DFT results

1. SbAsO4 (#109): HSE06 computed minimum direct band gap 3.315 eV, reciprocal of the direction-averaged inverse hole effective mass 0.827 m₀
2. ordered Ga0.8Al0.2P0.2As0.8 (#160), -0.75% biaxial strain in the (0001) plane: HSE06 computed minimum direct band gap 1.648 eV, strain energy 1.414 meV/atom, direction-averaged in-plane stress σip (positive for tension) -1.362 GPa
3. BaCa2PAs (#99): TASK computed minimum direct band gap 3.070 eV
4. NaAcTe2 (P63/mmc): HSE06 computed minimum direct band gap 2.564 eV
5. rhombohedral BaTiO3, +1% biaxial strain in the (10-10) plane: RS-DDH computed minimum direct band gap 4.325 eV; vs experiment: unstrained BaTiO3 (tetragonal, P4mm): smallest direct gap = 3.13 eV (single crystal, 298 K, from k^2 extrapolation, optical absorption edge)
6. zinc-blende BeO, +1% biaxial strain in the (110) plane: LDA computed minimum direct band gap 7.318 eV; vs experiment: unstrained BeO (wurtzite, P63mc): band gap = 10.6 eV
7. InNbO4 (#30): DD-RSH-CAM computed minimum direct band gap 6.085 eV
8. half-Heusler ScPdSb (F-43m): HSE06 computed minimum direct band gap 1.481 eV